DFT results

crystal, symmetry, method, volume per atom [A^3/atom], observed
Th4AsP3, "Im-3m, #229", PET-MAD-S 1.6 (machine-learned potential), 22.9, -
Pb2SiGeSn2, "P3m1, #156", PET-OMat-S (machine-learned potential), 33.7, -
Pt2SSeTe2, "P3m1, #156", PBE+D3(BJ), 21.2, -
theta-Al2Cu, -, optB88-vdW, 15.2, volume = 14.96 Å³/atom (diffraction)
WMo2, Fmmm, PET-OMAD-S (machine-learned potential), 15.5, -
Al2NP, "P3m1, #156", LDA, 14.6, -
W2Mo, "Fmmm, #69", SevenNet-0 (machine-learned potential), 16.1, -
MgAl, R-3m, EAM (force field), 19.2, -
TaMoO4, "P2_1/c, #14", PET-MAD-S 1.6 (machine-learned potential), 11.4, -
α-zirconium monosilicide, "Pnma, #62", PBE, 17.7, volume = 17.41 Å³/atom (diffraction)
GaAlP2, "R3m, #160", PBEsol, 20.3, -
B4SbP3, "P-43m, #215", PBEsol, 13.0, -